{"compound": "AgZnCsSe2", "space_group": "Cmme, #67", "method": "DFT (r2SCAN)", "static dielectric constant": 9.9}
{"compound": "wurtzite BeO", "space_group": "P63mc, #186", "system": "-1% uniaxial strain along [1-100]", "method": "DFT (r2SCAN)", "static dielectric constant": 6.9, "measured": "unstrained BeO (P63mc): static permittivity 7.35 (293 K, dielectric measurement at 2 MHz)"}
{"compound": "InAgCsFrCl6", "space_group": "F-43m, #216", "method": "DFT (PBEsol)", "remark": "doubtful", "static dielectric constant": 9.7}
{"compound": "Ga2InP3", "space_group": "Cmc21, #36", "system": "-2.4% biaxial strain in the (100) plane", "method": "DFT (PBEsol)", "remark": "doubtful", "static dielectric constant": 12.6}
{"compound": "BeTe", "space_group": "F-43m, #216", "system": "+6.75% shear strain between [110] and [001]", "method": "DFT (PBEsol)", "static dielectric constant": 8.6}
{"compound": "BeK2GeTe4", "space_group": "I-4, #82", "system": "+3% biaxial strain in the (001) plane, other dimensions held", "method": "DFT (PBEsol)", "static dielectric constant": 17.0}
{"compound": "Sr3SeO6", "space_group": "R-3, #148", "method": "DFT (PBEsol)", "static dielectric constant": 15.2}
{"compound": "CuAcOTe", "space_group": "P4/nmm, #129", "method": "DFT (PBEsol)", "remark": "doubtful", "static dielectric constant": 18.1}
{"compound": "AgBF4", "space_group": "Cmcm, #63", "method": "DFT (PBEsol)", "static dielectric constant": 5.7}
{"compound": "TiCsO6I", "space_group": "P312, #149", "system": "-2% biaxial strain in the (0001) plane", "method": "DFT (r2SCAN)", "static dielectric constant": 9.3}
{"compound": "Ti2Ge5C7", "space_group": "R3m, #160", "system": "-1.2% biaxial strain in the (0001) plane", "method": "DFT (PBEsol)", "static dielectric constant": 16.4}
{"compound": "NbTl3O4", "space_group": "Imm2, #44", "system": "at 4 GPa", "method": "DFT (PBEsol)", "static dielectric constant": 18.4}